According to DFT (PBE), nitrogen replacing oxygen (N_O) (next to 2 Nb) in NbRuBa2O6 [P4/mmm, #123] (x_N = 8.33%) has a lattice constant a of 4.088 Å, a unit-cell edge length c of 8.132 Å, a ⟨dNN⟩ (dopant site, 2-fold coordination) of 1.978 Å and a relative change in mean atomic volume of -0.045 %.
According to DFT (r2SCAN), a freestanding sheet of MoTeSe has a lattice constant a of 3.439 Å, a b of 5.945 Å, an average distance from each atom to its closest neighbor of 2.596 Å, a thickness d from the bottommost to the topmost atom of 3.629 Å and a mean Te–neighbor distance (3 nearest neighbors) of 2.718 Å.
At the DFT (PBE) level, Ba2OTe [C2/m] (under +0.75% of biaxial strain in the (11-20) plane (on the ordered crystal's own axes)) shows a lattice constant a of 7.649 Å, a b of 4.336 Å and a unit-cell edge length c of 7.971 Å.
According to DFT (PBE), In3Ga2AlN6 [P3m1] has a lattice constant a of 3.379 Å and a unit-cell edge length c of 16.62 Å.
At the DFT (PBEsol) level, CoMoGe2 [P21] shows a lattice constant a of 4.822 Å, a b of 4.722 Å, a unit-cell edge length c of 4.846 Å, a ρ of 9.034 g/cm3, an average distance from each atom to its closest neighbor of 2.412 Å and a conventional unit-cell parameter β of 90.26 degrees.
At the DFT (PBEsol) level, InBAl2SbP3 [Pmm2, #25] shows a lattice constant a of 3.868 Å, a b of 7.742 Å, a unit-cell edge length c of 5.587 Å, a ρ of 3.914 g/cm3, an average distance from each atom to its closest neighbor of 2.225 Å and a ⟨dNN⟩ for Sb of 2.324 Å.
According to DFT (PBE), HgCd4S5 [Cm, #8] has a lattice constant a of 7.276 Å, a b of 4.201 Å and a unit-cell edge length c of 17.30 Å.
Measurements on LuCoGa5 (P4/mmm) find a = 4.146, c = 6.708 Å (HoCoGa5 type). At the DFT (PBE) level, LuCoGa5 [P4/mmm] shows a lattice constant a of 4.190 Å and a unit-cell edge length c of 6.756 Å.
According to PBE+D3(BJ), N substituting for S in GeSSe [P3m1] (1 in 9) has a lattice constant a of 3.436 Å, a unit-cell edge length c of 5.998 Å, a ⟨dNN⟩ (dopant site, 3-fold coordination) of 1.963 Å and a relative change in mean atomic volume of -1.656 %.
In experiments on Zn6La2Ge3 (P-62m), a = 7.709, c = 4.15 Å (X-ray powder diffraction). At the DFT (r2SCAN) level, Zn6La2Ge3 [P-62m, #189] shows a lattice constant a of 7.675 Å, a unit-cell edge length c of 4.136 Å, a ρ of 6.988 g/cm3, an average distance from each atom to its closest neighbor of 2.644 Å and a mean Ge–neighbor distance (5 nearest neighbors) of 2.571 Å.
At the r²SCAN+D3(BJ) level, As substituting for S (site 3 of 3) in WMo3S3Se5 [P3m1] (1 in 9) shows a lattice constant a of 3.263 Å, a unit-cell edge length c of 25.30 Å, a ⟨dNN⟩ (dopant site, 3-fold coordination) of 2.526 Å and a relative change in mean atomic volume of -0.087 %.
At the DFT (PBEsol) level, antimony replacing germanium (Sb_Ge) in zinc germanium nitride (ZnGeN2) [R3m, #160] (1-in-7 replacement) shows a lattice constant a of 3.235 Å, a unit-cell edge length c of 15.73 Å, a ⟨dNN⟩ (dopant site, 4-fold coordination) of 2.141 Å and a relative change in mean atomic volume of 3.077 %.
In experiments on NiCo2S4 (Fd-3m), a = 9.392 Å (powder). At the DFT (PBEsol) level, NiCo2S4 [Fd-3m] shows a lattice constant a of 9.196 Å, a ρ of 5.206 g/cm3, an average distance from each atom to its closest neighbor of 2.159 Å and a mean Ni–neighbor distance (4 nearest neighbors) of 2.136 Å.
At the DFT (PBEsol) level, gallium replacing aluminum (Ga_Al) in B2 cobalt aluminide (1-in-16 replacement) shows a lattice constant a of 2.824 Å, a ⟨dNN⟩ (dopant site, 8-fold coordination) of 2.444 Å and a relative change in mean atomic volume of 0.097 %.
At the DFT (PBEsol) level, nickel replacing iron (Ni_Fe) (4-fold site) in iron(II,III) oxide (Fe3O4) [Fd-3m, #227] (1-in-12 replacement) (remark: not the ground state) shows a lattice constant a of 8.050 Å, a ⟨dNN⟩ (dopant site, 4-fold coordination) of 1.911 Å and a relative change in mean atomic volume of -0.477 %.
At the DFT (PBE) level, TiO2 [Pnma] shows a lattice constant a of 5.983 Å, a b of 3.773 Å and a unit-cell edge length c of 9.064 Å.
At the DFT (PBE) level, phosphorus replacing oxygen (P_O) (site 6 of 6) in Zr3HfO8 [Pmm2, #25] (1-in-16 replacement) shows a lattice constant a of 3.689 Å, a b of 7.508 Å, a unit-cell edge length c of 5.374 Å, a ⟨dNN⟩ (dopant site, 2-fold coordination) of 2.442 Å and a relative change in mean atomic volume of 7.939 %.
According to DFT (PBE), PdCoGeSi [P4mm, #99] has a lattice constant a of 3.279 Å, a unit-cell edge length c of 5.097 Å, a ρ of 8.059 g/cm3, an average distance from each atom to its closest neighbor of 2.398 Å and a minimum atomic pair distance r_min of 2.357 Å.
At the DFT (PBE) level, Sn2Si3Ge5 [Cm, #8] shows a lattice constant a of 13.63 Å, a b of 4.124 Å and a unit-cell edge length c of 10.11 Å.
As measured, SnSe (Fm-3m) has a = 6.02 Å (cF8). According to DFT (PBE), rock salt tin selenide [Fm-3m, #225] has a lattice constant a of 6.050 Å.
At the DFT (PBE) level, rubidium hexafluorostannate (Rb2SnF6) [P-3m1, #164] shows a lattice constant a of 6.185 Å, a unit-cell edge length c of 4.952 Å, a ρ of 4.085 g/cm3, an average distance from each atom to its closest neighbor of 2.232 Å and a minimum atomic pair distance r_min of 2.010 Å.
According to DFT (LDA), carbon replacing boron (C_B) in TiMgB4 [P6/mmm, #191] (x_C = 6.25%) has a lattice constant a of 2.982 Å, a unit-cell edge length c of 6.744 Å, a ⟨dNN⟩ (dopant site, 3-fold coordination) of 1.678 Å and a relative change in mean atomic volume of -1.179 %.
According to DFT (r2SCAN), C substituting for As (site 2 of 2) in Ga3As2Sb [P3m1] (5.56% C) has a lattice constant a of 4.074 Å, a unit-cell edge length c of 10.08 Å, a ⟨dNN⟩ (dopant site, 4-fold coordination) of 2.070 Å and a relative change in mean atomic volume of -2.487 %.
Experiment gives V2Sr3O7 (I4/mmm) a = 3.839, c = 20.25 Å (tetragonal, polycrystal, powder X-ray diffraction). At the DFT (PBEsol) level, Ruddlesden–Popper V2Sr3O7 shows a lattice constant a of 3.795 Å and a unit-cell edge length c of 20.19 Å.